Simulation summary

Sr4BeSi3B2O14 (P1) by DFT-r2SCAN => shear modulus μ 68 GPa, Young's modulus of elasticity 173 GPa
AlV3O6F2 (Pmma), temperature: 300 by Boltzmann equation in the hybrid HSE06 (remark: without scattering by spins) => average lattice thermal conductivity at room temperature from the Boltzmann transport equation (HSE06) 18.55 W/m-K, HSE06 lattice thermal conductivity along the least conductive direction at room temperature 3.51 W/m-K, lattice thermal conductivity anisotropy κ_max/κ_min at room temperature (HSE06) 9
TmYO2Cl2 (P3m1), temperature: 300 by r2SCAN+D4 => lattice thermal conductivity along the most conductive direction at room temperature (dispersion-corrected r2SCAN) 18.0 W/m-K, isotropic average of the lattice thermal conductivity tensor at room temperature without isotopic disorder (phonon Boltzmann equation, r2SCAN meta-GGA) 12.44 W/m-K, τ_4ph⁻¹/τ_tot⁻¹ for heat-carrying modes (r2SCAN-BTE, T = 300 K) 4.0 %, r2SCAN BTE mean free path Λ50 at 50% thermal conductivity accumulation at room temperature 45.4 nm, r2SCAN phonon thermal conductivity in the a direction at room temperature from Boltzmann transport theory 17.96 W/m-K, BTE-calculated b-direction phonon thermal conductivity κph at room temperature in r2SCAN 17.96 W/m-K
FeO (Ama2) by r2SCAN+U => site magnetic moment (max.) 3.31 Bohr magnetons, μ_0M_s 0.00 T, lowest energy among non-FM spin configurations, referenced to FM -71 meV per magnetic atom; vs measured: FeO (Fm-3m): ordered moment 4.03 μB (for Fe, for the composition Fe₀.₉₉O, at 8 K, by neutron diffraction, on a powder)